Simulation summary

PbFeO(BO3) in Pnma by r2SCANh => calculated band gap Eg 3.03 eV
A15 Nb₃Pb by vdW-DF3-opt2 => ΔHf 0.11 eV atom⁻¹ [expt.: formation enthalpy = -41.6 kJ/mol (high-temperature direct synthesis calorimetry)]
delta-CsPbI3 in Pnma, on the r2SCAN+rVV10 structure by r2SCANh => calculated band gap Eg 3.35 eV
orthorhombic SiSe₂ by SCAN => ΔHf -0.49 eV atom⁻¹ [expt.: formation enthalpy = -180 kJ/mol (298 K, thermochemical tables)]